HSE06 gives rhombohedral AgScSe2 (R-3m) an average volume per atom of 26.7 Å³ per atom.

Experimentally, unstrained ZrNi2Si2 (I4/mmm) has a volume of 13.61 Å³/atom (diffraction). PBEsol predicts that ZrNi2Si2 (I4/mmm) (+1.5% uniaxial strain along [001]) has an average volume per atom of 13.5 Å³ per atom.

LDA predicts that monoclinic MgAgInSn (Cm) has an average volume per atom of 23.1 Å³ per atom.

rVV10 gives monoclinic AlIn3S8 (Cm) an average volume per atom of 22.5 Å³ per atom.

HISS gives GaBr2I (P63/mmc) an average volume per atom of 42.9 Å³ per atom.

MS-PBEl predicts that tetragonal Ti8Fe2ZnCd (I4/mmm) has an average volume per atom of 15.7 Å³ per atom.

r2SCAN predicts that Na2AgTlBr3Cl3 (P1) has an average volume per atom of 27.4 Å³ per atom.

HSE06 gives tetragonal V3Nb (P4/mmm) an average volume per atom of 14.3 Å³ per atom.

PBEsol predicts that monoclinic ZnSnSSe (Cm) has an average volume per atom of 26.0 Å³ per atom.

PBEsol gives cubic Ca3PbF8 (Pm-3m) an average volume per atom of 14.2 Å³ per atom.

AM05 predicts that orthorhombic NaHClF (Pmn21) has an average volume per atom of 16.9 Å³ per atom.

optB88-vdW predicts that trigonal Tl2Ga2S3Te (P3m1) (external pressure of 1 GPa) has an average volume per atom of 26.8 Å³ per atom.

PBEsol gives Si2GeC (Cm) an average volume per atom of 14.8 Å³ per atom.

PBEsol gives tetragonal Pd5PtCu2 (I4/mmm) an average volume per atom of 13.9 Å³ per atom.

r2SCAN predicts that orthorhombic SiSn (Fmmm) ((010) biaxial strain, ε = +1.6%) has an average volume per atom of 29.0 Å³ per atom.

PBEsol predicts that orthorhombic Be4TeSe3 (Amm2) has an average volume per atom of 19.0 Å³ per atom.

PBEsol gives orthorhombic PbSiO4 (C2221) an average volume per atom of 15.0 Å³ per atom.

HSE06 gives TiW3 (P4/mmm) an average volume per atom of 15.7 Å³ per atom.

r2SCAN+D3(BJ) gives tetragonal MgCd2HgTe4 (P-42m) an average volume per atom of 34.3 Å³ per atom.

HSE06 predicts that hexagonal CsZnSb (P63/mmc) has an average volume per atom of 37.0 Å³ per atom.

r2SCAN gives Sc3Ru2Au (P4/mmm) an average volume per atom of 17.2 Å³ per atom.

In the lab, Ba2CaMoO6 (Fm-3m) shows a volume of 14.71 Å³/atom (diffraction). HSE06 predicts that monoclinic Ba2CaMoO6 (C2/m) has an average volume per atom of 14.7 Å³ per atom.

r2SCAN predicts that cubic VCo3Te4 (P-43m) has an average volume per atom of 22.1 Å³ per atom.

HSE06 predicts that rhombohedral Y2Si (R-3m) has an average volume per atom of 30.1 Å³ per atom.

MS0 gives tetragonal LiCuAl2S4 (I-4) an average volume per atom of 18.9 Å³ per atom.

SevenNet-l3i5 (machine-learned potential) predicts that BaCuAlSi2 (I-4m2) (+1.6% uniaxial strain along [001]) has an average volume per atom of 20.4 Å³ per atom.

r2SCAN+D3(BJ)-ATM+SOC gives Ti3HfAl2C2 (P3m1) an average volume per atom of 14.4 Å³ per atom.

PET-OMat-S (machine-learned potential) gives monoclinic HgGa2S2Se2 (C2) an average volume per atom of 25.4 Å³ per atom.

In the lab, unstrained Ti3Cu4 (I4/mmm) shows a volume of 13.86 Å³/atom (diffraction). PBEsol predicts that tetragonal Ti3Cu4 (I4/mmm) (under uniaxial strain of -1% in the [001] direction) has an average volume per atom of 13.4 Å³ per atom.

optB86b-vdW predicts that full-Heusler Ba2AuSb has an average volume per atom of 34.1 Å³ per atom.

PET-OMat-S+D3(BJ) (machine-learned potential) predicts that orthorhombic Cd3ZnTe4 (Amm2) (under uniaxial strain of -1.5% in the [100] direction) has an average volume per atom of 32.8 Å³ per atom.

optB86b-vdW predicts that tetragonal Ir4CuAl3 (P4/mmm) has an average volume per atom of 13.5 Å³ per atom.